Simulation summary

Task: estimate the DFT-r2SCAN result for delafossite AgScO2 [R-3m].
Answer: V/N 14 Å³ per atom

Q: What does r2SCAN+rVV10 give for NiGeSe [Pca21]?
A: The V/N is 16 Å³ per atom.

Q: What does DFT-HSE06 give for orthorhombic Ca2PbF6 [Immm, orthorhombic]?
A: The V/N is 15 Å³ per atom.

Task: estimate the DFT-r2SCAN result for KNa [P63/mmc].
Answer: V/N 56 Å³ per atom

Task: estimate the DFT-r2SCAN result for α-titanium nitride iodide.
Answer: V/N 22 Å³ per atom
In the lab, it shows a volume of 20.68 Å³/atom (diffraction).

Task: estimate the DFT-PBE result for Rb2Th2O5 [C2/m].
Answer: V/N 22 Å³ per atom

Q: What does DFT-r2SCAN give for tetragonal NaLiSO4 (lithium sodium sulfate) [I-4, tetragonal]?
A: The V/N is 12 Å³ per atom.
Experiment gives NaLiSO4 (P31c) a volume of 11.83 Å³/atom (296 K, diffraction).

Task: estimate the DFT-r2SCAN result for rhombohedral TlNi2S3 [R-3m, rhombohedral].
Answer: V/N 20 Å³ per atom

Q: What does r2SCAN+rVV10 give for CsAs [P212121]?
A: The V/N is 38 Å³ per atom.
Experiment gives CsAs (P-62m) a volume of 37.44 Å³/atom (diffraction).

Task: estimate the r2SCAN+rVV10 result for zinc-blende indium nitride.
Answer: V/N 15 Å³ per atom
Experiment gives InN (P63mc) a volume of 15.39 Å³/atom (diffraction).

Q: What does r2SCAN+D4 give for Ge2Sb2Te5 [R-3m]?
A: The V/N is 30 Å³ per atom.

Q: What does r2SCAN+rVV10 give for trigonal Mg3P2 (magnesium phosphide) [P-3m1, trigonal]?
A: The V/N is 19 Å³ per atom.
As measured, Mg3P2 (Pn-3m) has a volume of 20.75 Å³/atom (diffraction).

Q: What does r2SCAN+rVV10 give for trigonal AlS (aluminum monosulfide) [P-3m1, trigonal]?
A: The V/N is 22 Å³ per atom.

Task: estimate the DFT-r2SCAN result for cubic Cs3PdH [Pm-3m, cubic].
Answer: V/N 39 Å³ per atom

Q: What does DFT-r2SCAN give for alpha-BBO?
A: The V/N is 14 Å³ per atom.
Experimentally, it has a volume of 14.01 Å³/atom (298 K, diffraction).

Task: estimate the DFT-r2SCAN result for orthorhombic Zr3Rh5 [Cmcm, orthorhombic].
Answer: V/N 16 Å³ per atom

Q: What does DFT-r2SCAN give for BaSbH [P21/m]?
A: The V/N is 30 Å³ per atom.

Task: estimate the DFT-r2SCAN result for ZrTi3Fe8Si4 [Pm-3m].
Answer: V/N 12 Å³ per atom

Task: estimate the DFT-r2SCAN result for orthorhombic SnWO4 (tin tungstate) [Pmmn, orthorhombic].
Answer: V/N 19 Å³ per atom
Measurements on SnWO4 (Pnna) find a volume of 13.65 Å³/atom (diffraction).

Task: estimate the r2SCAN+rVV10 result for monoclinic Na3DyCl6 [P2_1/c, monoclinic].
Answer: V/N 24 Å³ per atom
As measured, it has a volume of 25.48 Å³/atom (293 K, diffraction).

Task: estimate the DFT-HSE06 result for trigonal NaAcPo2 [P-3m1, trigonal].
Answer: V/N 40 Å³ per atom

Task: estimate the DFT-r2SCAN result for ThCoSi3 [I4mm].
Answer: V/N 16 Å³ per atom

Q: What does DFT-r2SCAN give for LaZn4 [I4/mmm]?
A: The V/N is 19 Å³ per atom.
When LaZn4 (Cmcm) is measured, the volume is 20.01 Å³/atom (296 K, diffraction).

Q: What does DFT-r2SCAN give for orthorhombic AgLuSe2 [P2_12_12_1, orthorhombic]?
A: The V/N is 24 Å³ per atom.